Simulation summary

| Formula | Space group | System | Theory | Remark | ω_max(Γ) [cm^-1] | experimental value |
|---|---|---|---|---|---|---|
| CsCdGaCl6 | P312 | same cell size and shape as CsPbGaCl6 | PBEsol | without LO-TO splitting | 260 | - |
| Pb4HgTeSe4 | I4/m | - | PBEsol | without LO-TO splitting | 129 | - |
| Ba2AuIn3 | Cm | - | CHGNet 0.3.0 (machine-learned potential) | without LO-TO splitting | 78 | - |
| MgSc2Zn | Fm-3m | - | PBEsol | without LO-TO splitting | 278 | - |
| HfZr2C2 | R-3m | - | PBEsol | without LO-TO splitting | 599 | - |
| NbWMo2 | F-43m | - | PBEsol | without LO-TO splitting | 248 | - |
| Cu2ZnBr4 | P-42m | at p = 3 GPa | PBEsol | without LO-TO splitting | 227 | - |
| LuZr3In2 | P-3m1 | - | HSE06 | without LO-TO splitting | 196 | - |
| MgTiZr2C | P4/mmm | - | PBEsol | without LO-TO splitting | 606 | - |
| Co3Si | Pm-3m | - | HSE06 | without LO-TO splitting | 314 | - |
| Hf2SnS3Te3 | P3m1 | - | rVV10 | without LO-TO splitting | 285 | - |
| HgMg5S4Te2 | R3 | - | PBEsol | without LO-TO splitting | 350 | - |
| Cs4BaSr3Bi4 | I-42m | under biaxial strain of +1.6% in the (001) plane, other dimensions fixed | PBEsol | without LO-TO splitting | 128 | - |
| NaCaIrH6 | F-43m | - | PBEsol | without LO-TO splitting | 2046 | - |
| ordered Mg0.75Hg0.25S | P-43m | +1% (110) biaxial strain | r2SCAN | without LO-TO splitting | 339 | - |
| Cu2ZrP2 | P-3m1 | same cell size and shape as Cu2ZrAs2 | HSE06 | without LO-TO splitting | 291 | - |
| Ca2DyS3 | P-3m1 | - | PET-OMat-S (machine-learned potential) | without LO-TO splitting | 298 | - |
| zincblende BeS | - | +2% (110) biaxial strain | PBEsol | without LO-TO splitting | 566 | - |
| TiReSn2S8 | C2/m | - | HSE06 | without LO-TO splitting | 371 | - |
| MgHg3SSe2Te | Cm | +2.4% (100) biaxial strain | SevenNet-l3i5+D3(BJ) (machine-learned potential) | without LO-TO splitting | 296 | - |
| TaAsSe | Pbcm | - | r2SCAN | without LO-TO splitting | 292 | - |
| beta-TaNO | P21/c | under biaxial strain of +1.6% in the (010) plane, other dimensions fixed | r2SCAN | without LO-TO splitting | 820 | unstrained TaNO (P21/c): highest zone-centre phonon 835 cm⁻¹ (powder, Raman at ambient conditions) |
| Sc2BiSe | R-3m | same cell size and shape as In2BiSe | rev-vdW-DF2 | without LO-TO splitting | 140 | - |
| MnCo2Sn | Fm-3m | uniaxial strain ∥ [110]: +3% | r2SCAN | without LO-TO splitting | 255 | - |